Simulation summary

[DFT-PBE] Li4SrS2Br2 (No. 123): bulk modulus = 28 GPa
[DFT-PBE] Hf2Mo5N7 (C2/m): lowest optical phonon at the zone centre (negative if imaginary) = -101.5 cm⁻¹
[HSE06@PBE] ordered Ga0.625Al0.375Se (No. 156), sheared by +3.38% between the [1-100] and [0001] axes: calculated band gap = 1.58 eV
[PET-OMAD-S (machine-learned potential)] PbTiO2Te (No. 107), 10 GPa: volume = 15.6 Å³/atom
[DFT-PBEsol] SnGe3Te4 (Cm), -1.2% biaxial strain in the (001) plane (remark: doubtful: the gap is so narrow that the bands may be inverted): electron effective mass = 0.11 m_e
[HSEsol] Pb2SnTiO6 (R3m): calculated smallest direct gap = 4.123 eV
[DFT-PBEsol] Ga2AlInAs3Sb (Pmm2), -1.5% biaxial strain in the (010) plane: longest distance from Al to its first shell of neighbours = 2.464 Å, strain normal to the (010) plane = 0.980 %
[DFT (LDA)] CoAl2O4 (No. 227), uniaxially strained by -2.4% along [110]: magnetic moment = 0.00 μB/atom
[PBE+D3(BJ)] AlB6N7 (Fmm2): electron effective mass = 0.55 m_e
[DFT-PBE] Sr2CaMoO6 (No. 225): calculated band gap = 2.05 eV [measured: Sr2CaMoO6 (P21/c): band gap = 2.7 eV (powder, diffuse reflectance)]
[PET-MAD-S 1.6 (machine-learned potential)] MgAg4Sb2 (R-3m): lowest optical phonon at the zone centre (negative if imaginary) = 34.26 cm⁻¹
[PET-MAD-S 1.6 (machine-learned potential)] PbCuPF (No. 123): volume = 19.1 Å³/atom